Calculated properties

When orthorhombic germanium(IV) oxide (space group Cmcm) is calculated with HSE06 hybrid DFT, the formation energy is -1.5 eV/atom. When GeO2 (amorphous) is measured, the formation enthalpy is -128.4 kcal/mol, or -1.856 eV/atom (298 K). When orthorhombic Zn3Rb2GeAs4 (space group C222) is calculated with r2SCAN+rVV10, the volume is 24 Å³/atom. We ran r2SCAN meta-GGA on hexagonal lanthanum copper oxide (space group P6/mmm) and found that its net magnetic moment is 0.1 μB/atom. We ran HSE06 hybrid DFT on orthorhombic NiTlCs2O4 (space group Cmc2_1) and found that its band gap by HSE06 is 2.78 eV. When tetragonal NbBaO2F3 (space group P4/nmm) is calculated with r2SCAN+rVV10, the formation energy is -3.6 eV/atom. We ran r2SCAN meta-GGA on tetragonal Pd2BaAs2 (space group P4/nmm) and found that its volume is 21 Å³/atom. We ran r2SCAN+D4 on monoclinic C2NCl5 (space group P2_1/m) and found that its theoretical least direct gap is 4.66 eV. When CuPdO2 (space group Pmmm) is calculated with GGA-PBE, the volume is 12 Å³/atom. When trigonal ordered BiTe0.5Se0.5 (space group P3m1) is calculated with r2SCAN+rVV10, the density is 7.99 g/cm³, the energy above competing phases is 4 meV/atom, the cohesive energy is 2.88 eV/atom and the states at Fermi level is 0.035 per eV per atom. When monoclinic NaBC5 (space group Pm) (spin-unpolarized) is calculated with r2SCAN meta-GGA, the density is 2.04 g/cm³ and the cohesive energy is 6.58 eV/atom. We ran r2SCAN meta-GGA on tetragonal FeRb3O5 (space group I4/mcm) and found that its formation energy is -1.4 eV/atom. We ran HSE06 hybrid DFT on BiTaO4 (space group I41/amd) and found that its theoretical least direct gap is 4.48 eV. In experiments on BiTaO4 (P-1), the band gap is 2.77 eV (powder, UV-visible diffuse reflectance). We ran r2SCAN+rVV10 on tetragonal ZnY2O2Cl4 (space group P-4m2) and found that its theoretical least direct gap is 4.13 eV. When orthorhombic Sr2BaSb4 (space group Cmmm) is calculated with r2SCAN meta-GGA, the volume is 37 Å³/atom. When Heusler AlZrCo2 is calculated with GGA-PBE, the density is 7.01 g/cm³, the energy above competing phases is -36 meV/atom, the cohesive energy is 5.44 eV/atom and the states at Fermi level is 0.36 per eV per atom. We ran GW (G0W0@r2SCAN) on NaBS2O8 (space group P222) and found that its theoretical band gap is 10.0 eV. We ran r2SCAN meta-GGA on monoclinic Cr2BiTe4 (space group P2/m) and found that its net magnetic moment is 1.0 μB/atom. We ran r2SCAN+U on tetragonal FeSrF4 (space group I4/mcm) and found that its largest atomic moment is 3.45 μB, its magnetisation is 0.00 T and its lead of parallel spins over the best other order is 0.0 meV per magnetic atom. We ran RPBE against the same mixture on hexagonal Hf9Se (space group P-6m2) (compare: mixture) and found that its energy in RPBE above the mixture of its competing phases is 38 meV per atom. We ran r2SCAN meta-GGA on rhombohedral Fe8Sb (space group R-3) and found that its largest atomic moment is 2.74 μB, its magnetisation is 2.14 T, its size of the spin polarisation at Fermi level is 35 % and its lead of parallel spins over the best other order is 253 meV per magnetic atom. We ran r2SCAN+U on orthorhombic disodium manganate (space group Cmcm) (remark: the magnetic order is undecided) and found that its net magnetic moment is 0.1 μB/atom. We ran r2SCAN+rVV10 on rhombohedral TlRb3Br6 (space group R-3c) and found that its volume is 35 Å³/atom. We ran r2SCAN meta-GGA on orthorhombic NbMn3O8 (space group Cmmm) and found that its volume is 10 Å³/atom. We ran r2SCAN+rVV10 on TaO2I (space group Cmcm) and found that its density is 7.41 g/cm³, its energy above competing phases is -22 meV/atom and its cohesive energy is 6.25 eV/atom.